SevenNet-0 (machine-learned potential) run on BiHg₂I in P3m1, no. 156 finished: average volume per atom = 36 Å³ per atom
PET-OMAD-S (machine-learned potential) run on CO₄Sn in C2, no. 5, under an applied pressure of 7.5 GPa finished: average volume per atom = 10 Å³ per atom
DFT (PBE) run on tetragonal Ruddlesden-Popper Hf₂O₇Sr₃ finished: average volume per atom = 15 Å³ per atom
PET-MAD-S 1.6 (machine-learned potential) run on CdP₂Pb in R3m, no. 160 finished: average volume per atom = 27 Å³ per atom
PET-OMat-S (machine-learned potential) run on Co₂Si (dicobalt silicide) in Pnma, no. 62 finished: average volume per atom = 11 Å³ per atom [lab value: volume 10.89 Å³/atom (diffraction)]
DFT (PBEsol) run on NbSe₅Ta in Amm2, no. 38, under an applied pressure of 0.5 GPa finished: average volume per atom = 27 Å³ per atom
GFN1-xTB (tight binding) run on Al₄As₂PSb in Amm2, no. 38 finished: average volume per atom = 22 Å³ per atom
Stillinger-Weber (force field) run on Hg₃STe₂ in I4̄m2, no. 119 finished: average volume per atom = 31 Å³ per atom
PBE+D4 run on fluorite-type strontium fluoride, under an applied pressure of 4 GPa finished: average volume per atom = 16 Å³ per atom [lab value: SrF2 (Fm-3m) at ambient pressure: volume 16.26 Å³/atom (diffraction)]
r²SCAN+rVV10 run on Bi₂GeS₂Te₂ in I4̄m2, no. 119, under an applied pressure of 4 GPa finished: average volume per atom = 28 Å³ per atom
PET-OMAD-S (machine-learned potential) run on Ge3Si5C4 in Pm, +0.8% biaxial strain in the (100) plane finished: average volume per atom = 14 Å³ per atom
DFT (PBEsol) run on C₂NbSi in P3m1, no. 156, uniaxial [11̄00] strain of +0.75% finished: average volume per atom = 12 Å³ per atom